First-principles data

At the PBE0@PBE level, KLiTa2O6 in Pmm2 (+1.6% uniaxial strain along [010]) shows a theoretical direct gap Eg,dir of 4.742 eV. According to GFN1-xTB (tight binding), tungsten molybdenum sulfide (W3MoS8) in P-6m2 (biaxially strained by +1.5% in the (0001) plane) has a theoretical direct gap Eg,dir of 0.902 eV. Measurements on Mo0.25W0.75S2 (alloy, P63/mmc) find a band gap of 2.27 eV (1 layer, 300 K, scanning tunnelling spectroscopy). According to HSEsol, wurtzite magnesium oxide has a theoretical direct gap Eg,dir of 4.896 eV. In experiments on MgO (Fm-3m), the band gap is 7.8 eV (direct). At the HSE level, lutetium scandate (LuScO3) in R3m shows a theoretical direct gap Eg,dir of 5.265 eV. At the HSE level, a sheet of SnSe2 (+1.5% biaxial strain in its plane) shows a theoretical direct gap Eg,dir of 1.885 eV. According to r²SCAN, Pb2SbBr in P3m1 (biaxially strained by +1.5% in the (0001) plane) has a theoretical direct gap Eg,dir of 0.747 eV. According to PW91, wurtzite aluminum arsenide has a theoretical direct gap Eg,dir of 1.665 eV. In the lab, AlAs (zincblende, F-43m) shows a smallest direct gap of 3.02 eV (300 K). According to MS2, BC2N in P2221 has a theoretical direct gap Eg,dir of 2.714 eV. According to GW (G0W0 from PBE), 3R-MoSSe (biaxially strained by -1% in the (0001) plane) has a theoretical direct gap Eg,dir of 2.284 eV. According to r²SCAN0, tetragonal silicon disulfide in I-42d has a theoretical direct gap Eg,dir of 4.811 eV. At the LDA level, α-cristobalite silica in P41212 ((110) plane strained biaxially by +3%, remaining dimensions unchanged) shows a theoretical direct gap Eg,dir of 5.481 eV. When unstrained SiO2 (P42/mnm) is measured, the optical gap is 8.75 eV (single crystal, 290 K, optical absorption threshold). According to GGA-PBEsol, barium titanium tin oxide (Ba2TiSnO6) in P4/mmm (in the unit cell of Sr2TiSnO6) has a theoretical direct gap Eg,dir of 2.141 eV. According to GW (G0W0 from PBE), ZnTe in F-43m has a theoretical direct gap Eg,dir of 2.269 eV. As measured, ZnTe (F-43m) has a band gap of 2.26 eV (cubic, 300 K). At the LDA level, CsLiClI in R3m shows a theoretical direct gap Eg,dir of 3.236 eV. According to LDA, SnGeO4 in Cmmm (+2.4% uniaxial strain along [010], other dimensions held) has a theoretical direct gap Eg,dir of 0.757 eV. At the HSE06@PBE level, KAuSeO6 in P312 (at 8 GPa) shows a theoretical direct gap Eg,dir of 3.160 eV. According to HSE06@PBE, cadmium thioaluminate (CdAl2S4) in Fd-3m (in the unit cell of CdAl2Se4) has a theoretical direct gap Eg,dir of 2.336 eV. In the lab, CdAl2S4 (I-4) shows an optical gap of 3.94 eV (assuming a direct transition, at 85 K, from optical transmittance and reflectance, on a single crystal). At the PBEsol+SOC level, Mg2AsBr in R3m (on the lattice of Mg2AsCl) (remark: doubtful: the gap is so narrow that the bands may be crossed or inverted) shows a theoretical direct gap Eg,dir of 0.019 eV. According to GGA-PBE, SnSi3O8 in P3 (in the unit cell of GeSi3O8) has a theoretical direct gap Eg,dir of 3.439 eV. At the GW (G0W0 from PBE) level, vaterite calcium carbonate (Ama2 model) shows a theoretical direct gap Eg,dir of 7.903 eV. According to GW (G0W0 from LDA), strontium hafnate (SrHfO3) in P4mm has a theoretical direct gap Eg,dir of 6.134 eV. Experimentally, SrHfO3 (Pnma) has a band gap of 6.1 eV (film, spectroscopic ellipsometry). According to HSEsol, barium bismuth niobium oxide (Ba2BiNbO6) in Amm2 has a theoretical direct gap Eg,dir of 1.454 eV. In the lab, Ba2BiNbO6 (double perovskite, R-3) shows a smallest direct gap of 3.24 eV (film, UV-vis transmission and reflection). According to GGA-PBE, c-boron nitride ((001) plane strained biaxially by +2%, remaining dimensions unchanged) has a theoretical direct gap Eg,dir of 8.379 eV. Experiment gives BN (hexagonal (layered), P63/mmc) a smallest direct gap of 6.42 eV (film, 300 K, photocurrent excitation spectroscopy). At the rSCAN level, ZrHf2SiO8 in Pm shows a theoretical direct gap Eg,dir of 3.238 eV. According to GW (G0W0 from LDA), wurtzite boron arsenide in P63mc has a theoretical direct gap Eg,dir of 2.671 eV. Measurements on BAs (zinc blende, F-43m) find a smallest direct gap of 4.12 eV (300 K, spectroscopic ellipsometry). At the GGA-PBEsol level, gallium aluminum arsenide (Ga2AlAs3) in I-4m2 shows a theoretical direct gap Eg,dir of 0.834 eV. According to revPBE+D3(BJ), indium aluminum oxide (InAlO3) in Cm has a theoretical direct gap Eg,dir of 2.265 eV. At the HSE06@PBE level, a free-standing 2D crystal of Sn2Ge2S3Te shows a theoretical direct gap Eg,dir of 1.222 eV. At the PBE0@PBE level, Zr3Si3N8 in R3 shows a theoretical direct gap Eg,dir of 4.472 eV. At the r²SCAN level, silver thioarsenite (Ag3AsS3) in R3c shows a theoretical direct gap Eg,dir of 1.846 eV. Measurements on Ag3AsS3 (R3c) find a smallest direct gap of 2.17 eV (optical absorption). According to optB88-vdW, a free-standing 2D crystal of indium gallium telluride (InGaTe2) has a theoretical direct gap Eg,dir of 1.357 eV. According to HSE, Na3BiSe3 in P213 (at 0.5 GPa) has a theoretical direct gap Eg,dir of 2.625 eV.